When unstrained NbNi3 (Pmmn) is measured, the volume is 12.32 Å³/atom (diffraction). Within DFT-r2SCAN, NbNi3 (#59) (ε_[100] = -2%, uniaxial) is found to have a volume of 12 Å³ per atom.
As measured, Fe2O3 (R-3c) has a volume of 10.06 Å³/atom (diffraction). post-perovskite Fe2O3 was studied in PET-OMat-S (machine-learned potential), where its volume equals 10 Å³ per atom.
NiB4 (R-3m) was studied in OFR2, where its volume equals 7 Å³ per atom.
Within DFT-PBEsol, Co4PtNi3 (#12) (-1.5% (100) biaxial strain) is found to have a volume of 11 Å³ per atom.